TlBa6Bi5Cl30 in P-1 was studied in HSEsol, where its volume equals 32.0 Å³/atom.
Within r2SCAN meta-GGA, SrNi2AlSi in P4/nmm is found to have a volume of 18.2 Å³/atom.
Lu4Ta12O35S in Cm was studied in r²SCANh, where its volume equals 12.3 Å³/atom.
CrTi3O8 in Pmmm was studied in r2SCAN meta-GGA, where its volume equals 10.2 Å³/atom.
Within r2SCAN meta-GGA, ZnBeGe2N4 in I-4 is found to have a volume of 10.2 Å³/atom.
Within r²SCAN+rVV10, Rb2CaSnO4 in Pbcn is found to have a volume of 15.7 Å³/atom.
Experiment gives CeCo2Si2 (I4/mmm) a volume of 15.34 Å³/atom (diffraction). Within r2SCAN meta-GGA, CeCo2Si2 in I4/mmm is found to have a volume of 15.3 Å³/atom.
Within r2SCAN meta-GGA, Sc3SiSe2 in C2/c is found to have a volume of 20.5 Å³/atom.